Calculated properties

[r2SCAN] Ti₃GaC [Pm-3m], (1 1 0)-oriented surface: surface energy per unit area = 2.4 J/m2
[r2SCAN] CdAlPSe [R3m]: formation energy = -0.7 eV/atom
[r2SCAN+rVV10] CsAuSnS₃ [C2/m]: bulk modulus B = 18 GPa
[r2SCAN] Ca₂AsI [R-3m]: mean atomic volume = 31 Å³ per atom [experimental value: volume 31.10 Å³/atom (diffraction)]
[r2SCAN] NaTaO3 [Pnma], (011) surface: surface energy per unit area = 0.3 J/m2
[r2SCAN] Ca₂CdS₃ [Fdd2], (1 3 2)-oriented surface: surface energy per unit area = 0.5 J/m2
[G0W0 from r2SCAN (with r2SCAN's spin-orbit coupling added)] MgIn₂GeN₄ [Pc]: computed minimum direct band gap (G0W0+SOC) = 2.26 eV, computed G0W0+SOC direct–fundamental gap difference = 0.00 eV
[r2SCAN] Bi₇Ru₁₆AsO₄₈ [Cm]: mass density = 7.15 g/cm^3, decomposition energy ΔEd (compound minus competing phases) = 67 meV/atom, cohesive energy Ec = 4.70 eV/atom
[r2SCAN+rVV10] Er₂OsCd [P4/mmm]: mean atomic volume = 22 Å³ per atom
[r2SCAN] Ga₂Al₂GeO₈ [C2/m]: modulus of rigidity (G) = 98 GPa, modulus of elasticity in tension = 249 GPa
[r2SCAN] cubic pyrochlore Cd₂Nb₂O₇, neutral niobium vacancy (V_{Nb}): total magnetic moment difference (cell with one vacancy minus perfect cell) = 1 Bohr magnetons
[r2SCAN] TmPdGa₅ [P4/mmm], (1 0 2)-oriented surface: E_vac − EF = 4.1 eV
[PET-OMATPES scaled to r2SCAN, in a cluster expansion on structures that the potential relaxed and DFT didn't] CsCl-type NiBe: antisite fraction at 1000 K (MLIP cluster expansion scaled to DFT) = 0.0 %, ordering energy from an MLIP-based cluster expansion, scaled to DFT = 258 meV/atom
[r2SCAN] Ti₈Nb₄Ge₈H [Pm], ISPIN = 1: formation energy = -0.7 eV/atom
[r2SCAN, against HSE06's band edges] SrAu₂O₄ [I4₁/a], manganese-for-strontium substitution (Mn_{Sr}): donor ionization energy = 2.25 eV, deepest defect level measured from the nearest band edge = 1.01 eV
[r2SCAN+rVV10] Ca₂PtN₂ [I4/mmm]: mean atomic volume = 16 Å³ per atom
[the study of doping limits (r2SCAN+rVV10, against HSE06's band edges)] Th2N2Te [I4/mmm]: depth of the n-type pinning level below the bottom of the conduction band = -1.05 eV, Fermi-level limit for hole doping, measured upward from the top of the valence band = 0.20 eV, max(n-type doping limit below CBM, p-type doping limit above VBM) = 0.20 eV
[derived from HSE06, and from the study of doping limits (r2SCAN, against HSE06's band edges)] Zn₅TeSe₄ [I-4m2]: separation of the n-type and p-type Fermi-level pinning energies = 2.57 eV
[r2SCAN] CsCl-type LaSb [Pm-3m], no spin: formation energy = -1.2 eV/atom [experimental value: LaSb (Fm-3m): formation enthalpy -261.1 kJ/mol (300 K, direct-reaction isoperibol calorimetry)]
[r2SCAN] NdNi2Al3 [P6/mmm]: mean atomic volume = 16 Å³ per atom
[r2SCAN+rVV10] In₃₆RuTe₁₈Se₁₇ [P3m1] (remark: the magnetic order is undecided): highest magnetic moment on any atom = 0.76 Bohr magnetons, μ_0M_s = 0.00 T, modulus of the electron spin polarization P(EF) = 12 %, min(E_non-FM) − EFM = -1 meV per magnetic atom
[LDA] Ta₃B₂ [P4/mbm]: modulus of rigidity (G) = 203 GPa, modulus of elasticity in tension = 494 GPa
[r2SCAN] Mg₃In₅ [I4/mmm]: net magnetic moment μ = 0.0 μB/atom
[r2SCAN] Rh₃Sn₇ [Im-3m], (2 1 1)-oriented surface: surface energy per unit area = 0.7 J/m2
[r2SCANh] Ca₈Mg₈ZrO₄(AsO₄)₇F₈ [C2]: mean atomic volume = 12 Å³ per atom
[HSE06+D3] ZnGaAsS [Pca2₁]: net magnetic moment μ = 0.0 μB/atom
[r2SCAN+rVV10] Sr2SiS4 [P21]: formation energy = -1.8 eV/atom
[r2SCAN] Na6PdPb2 [R-3m]: net magnetic moment μ = 0.0 μB/atom
[HSE06] Pb3UO6 [Pnma]: computed minimum direct band gap = 2.85 eV
[r2SCAN] NaBi₅Ta₄O₁₈ [Cm], (1 1 1)-oriented surface: surface energy per unit area = 0.9 J/m2
[r2SCAN+U] MnPO₄ [Pnma]: mass density = 3.60 g/cm^3, decomposition energy ΔEd (compound minus competing phases) = 16 meV/atom [experimental value: density 3.4 g/cm³ (purpurite)]
[r2SCAN] Cr₃AlC₂ MAX phase, ISPIN = 1: mean atomic volume = 10 Å³ per atom